Simulation summary

Compound  Space group  Case  Method  Calculated smallest direct gap [eV]  experiment
Cu2MoSe4  I-42m  sheet, 2 layers  HSE12s  2.020  -
SnSSe  P2/m  -  HSEsol  1.680  -
Ga<sub>3</sub>AlN<sub>4</sub> (11-20)  R3m  7.9 Å thick  HSE06 hybrid DFT  2.926  Ga3AlN4 (alloy, P63mc): band gap 3.95 eV (film, 106 nm, 300 K, spectroscopic ellipsometry)
Al<sub>2</sub>CO (110)  I-42d  4.7 Å thick  LAK  1.213  -
Rb2CaCl2I2  I4/mmm  (100) surface, 8.0 Å film  r2SCAN meta-GGA  4.231  -
Hf<sub>3</sub>TiS<sub>2</sub>Se<sub>6</sub>  C2/m  -  HSE06+D3  0.870  -
Ag<sub>2</sub>CdGeSeTe<sub>3</sub> (010)  Cm  4.4 Å thick  HSE06 hybrid DFT  2.079  -
Pb<sub>2</sub>HgO<sub>2</sub>Cl<sub>2</sub> (010)  C2/m  9.7 Å thick  sX-LDA  3.370  -
Sr<sub>2</sub>SbBr (100)  I4<sub>1</sub>/amd  9.7 Å thick  HSE06 hybrid DFT  1.699  -
ThSe2Cl2  C2/m  sheet, 1 layer  HSE06+D3(BJ)  2.978  -
Ag<sub>2</sub>SiS<sub>3</sub> (100)  Cmc2<sub>1</sub>  17.1 Å thick  DFT-LDA  1.530  -
Li<sub>4</sub>ZnN<sub>2</sub>  R-3m  -  GW (G0W0 from PBEsol)  3.040  -
Na<sub>2</sub>Cu<sub>2</sub>ZrS<sub>4</sub> (010)  C2/m  3.7 Å thick  HSE06 hybrid DFT  3.256  -
Ba2CdAsBi  Cmc21  (110) surface, 13.7 Å film  HISS  0.968  -
Ba<sub>5</sub>P<sub>4</sub> (001)  Cmce  16.7 Å thick  mBEEF  1.037  -
PbCdZn<sub>2</sub>Se<sub>4</sub> (100)  I-4  9.2 Å thick  HSE06 hybrid DFT  2.931  -
InGa<sub>4</sub>N<sub>2</sub>As<sub>3</sub> (11-20)  R3m  7.4 Å thick  HSE06 hybrid DFT  1.671  -
KO<sub>3</sub>Br  R3m  -  HSE06@PBE  5.009  -
Na<sub>2</sub>ThP<sub>2</sub> (11-20)  P-3m1  10.9 Å thick  HSEsol  1.689  -
TiSe<sub>2</sub> (001)  Fd-3m  12.6 Å thick  HSE06 hybrid DFT  0.237  TiSe2 (P-3c1): band gap 0.09 eV (film, 3 layers, 10 K, ARPES)
InAl<sub>2</sub>P<sub>2</sub>Sb  I-4m2  -  LAK  1.597  -
MgHgSe<sub>2</sub> (110)  I-42d  6.4 Å thick  HSE12  2.722  -
Cs<sub>3</sub>K<sub>2</sub>AuAs<sub>2</sub>  -  (11-20)-oriented film, thickness t ≈ 9 Å (ordered-cell indices)  HSE06 hybrid DFT  0.616  -
Ba<sub>2</sub>Ca<sub>2</sub>SbBiS  I4mm  -  HSEsol  1.026  -